monoclinic digallium trisulfide was studied in CHGNet 0.3.0 (machine-learned potential), where its volume equals 22.7 A^3/atom. Measurements on Ga2S3 (Cc) find a volume of 21.34 Å³/atom (294 K, diffraction). Within DFT (LDA), the Cu(Ge) defect in MoGeSi in I4mm (Cu doping level: 20%) is found to have a mean density of states in a window of roughly ±0.4 eV centred on E_F of 0.423 states/eV per atom. Within DFT-PBE, 4H-metallic silver in P63/mmc is found to have a volume of 18.1 A^3/atom. As measured, it has a volume of 18.04 Å³/atom (diffraction). Within DFT (LDA), pyrite ferrous disulfide (remark: doubtful: it includes the strain energy of another functional's geometry) is found to have a formation energy of -0.90 eV/atom. In experiments on it, the formation enthalpy is -171.5 kJ/mol, or -0.5925 eV/atom (pyrite, 298 K). The (11-20) surface of Al2PAs in R3m (9.9 Å film) was studied in PW91, where its calculated band gap equals 0.87 eV. Within SevenNet-l3i5 (machine-learned potential), F substituting for O (next to 2 Nb) in TaNbO5 in P2/m (1 in 20) is found to have a substitution energy of -0.38 eV. The neutral V(Ga) defect (site 2 of 3) in ordered In0.5Ga0.5As0.5P0.5 in Pmm2 (24 atoms per supercell) was studied in DFT-PBEsol, where its average outward breathing displacement of the defect's nearest neighbours equals -0.176 Å and its largest host-atom relaxation distance equals 0.241 Å. The (11-20) surface of ordered Cd0.5Hg0.5S0.5Te0.5 in P3m1 (slab thickness = 4.4 Å) was studied in DFT (LDA), where its electron affinity χ equals 3.79 eV. α-titanium in P63/mmc was studied in DFT-PBEsol, where its mean density of states in a window of roughly ±0.2 eV centred on E_F equals 1.065 states/eV per atom and its ⟨v_F⟩ equals 2.750 10⁵ m/s. Within DFT-PBE, the (010) surface of Co2W2BP in Pmn21 (slab thickness = 17.5 Å) is found to have a mean density of states in a window of roughly ±0.2 eV centred on E_F of 0.753 states/eV per atom. Within DFT (LDA), Cd2ZnSeTe2 in Imm2 is found to have a calculated minimum direct energy gap of 0.350 eV. Within DFT-PBEsol, the (10-10) surface of TiMoN2 in P-3m1 (4.9 Å film) is found to have an average nearest-neighbor distance of 2.032 Å, a film thickness (nucleus to nucleus) of 3.647 Å and a minimum nearest-neighbour distance of 1.952 Å. Within DFT-PBE, Nb2TiWO8 in Pm (remark: doubtful: it includes the strain energy of another functional's geometry) is found to have a formation energy of -2.44 eV/atom. ZnSnSb2 (zinc tin antimonide) in R3m was studied in MACE-MPA-0 (machine-learned potential), where its volume equals 32.2 A^3/atom. The (11-20) surface of AgMg in R-3m (slab thickness = 6.0 Å) was studied in DFT (LDA), where its mean density of states in a window of roughly ±0.2 eV centred on E_F equals 0.388 states/eV per atom. The (11-20) surface of GaAlO3 in R-3 (9.9 Å film) was studied in HSE06@PBE, where its electron affinity χ equals 4.53 eV. Within DFT-PBE, the (111) surface of W (wolfram) in Im-3m (slab thickness = 10.9 Å) is found to have a mean density of states in a window of roughly ±0.2 eV centred on E_F of 0.488 states/eV per atom. Within PBE+D3, a freestanding sheet of ordered GaSe0.5S0.5 in P63mc (N = 2 layers) (remark: doubtful) is found to have an electron affinity χ of 3.39 eV. The C(N) defect (next to 6 Hf) in ordered Hf0.75Ti0.25N in R-3m (C doping level: 25%) was studied in DFT-PBE, where its lattice constant a equals 3.199 Å, its unit cell dimension c equals 31.02 Å, its average nearest-neighbor distance at the 6-coordinate dopant site equals 2.271 Å and its relative change in mean atomic volume equals 1.996 %. Within DFT-PBEsol, delta-Ni2Al3 in P-3m1 is found to have a mean density of states in a window of roughly ±0.4 eV centred on E_F of 0.297 states/eV per atom. A freestanding sheet of ordered Sn0.5Ge0.5Se0.75S0.25 was studied in r2SCAN+rVV10 (remark: doubtful), where its IP equals 4.83 eV. alpha-caesium chloride in Pm-3m was studied in HSE06@PBE, where its calculated band gap equals 6.64 eV. As measured, CsCl (Pm-3m) has a band gap of 8.3 eV (CsCl type, mostly low-temperature values). Hf3VSi4Ge4 in C222 was studied in SevenNet-0 (machine-learned potential), where its volume equals 16.1 A^3/atom. Within DFT (r2SCAN), Si substituting for Al (site 2 of 3) in InAlN2 in Cm (16.7% Si) is found to have a lattice constant a of 12.14 Å, a b-axis length of 3.283 Å, a unit cell dimension c of 7.990 Å, an average nearest-neighbor distance at the 4-coordinate dopant site of 1.803 Å and a relative change in mean atomic volume of -0.264 %. A freestanding sheet of black arsenic (N = 2 layers) was studied in DFT (LDA) (remark: doubtful), where its E_vac − E_F equals 4.21 eV. When As (R-3m) is measured, the work function is 3.75 eV (flagged relatively uncertain, photoemission). ordered PtGe0.5Si0.5 in Pm was studied in DFT (r2SCAN), where its mean density of states in a window of roughly ±0.4 eV centred on E_F equals 0.247 states/eV per atom. gamma-P3N5 in Imm2 was studied in DFT-PBEsol, where its lattice constant a equals 2.618 Å, its b-axis length equals 12.91 Å, its unit cell dimension c equals 4.410 Å, its theoretical density equals 3.630 g cm⁻³, its average nearest-neighbor distance equals 1.667 Å and its mean bond length at the P site for 4-fold coordination equals 1.697 Å. In experiments on P3N5 (Imm2), a = 2.613, b = 12.872, c = 4.4 Å (diffraction, on the paper's own axes) and the density is 3.65 g/cm³ (γ). A sheet of Ga2TeSe was studied in vdW-DF2 (remark: doubtful), where its IP equals 5.01 eV. Within DFT (r2SCAN), ordered W0.5Mo0.5Al5 in P312 is found to have a lattice constant a of 4.865 Å and a unit cell dimension c of 8.831 Å. Within TPSS, the (111) surface of K2S (dipotassium monosulfide) in Fm-3m (slab thickness = 12.7 Å) is found to have an electron affinity χ of 0.86 eV. Within DFT (LDA), AgGaSeS in I212121 is found to have a volume of 22.0 A^3/atom. AlGa3N3P in Cm was studied in hybrid DFT (HSE06), where its calculated band gap equals 0.98 eV.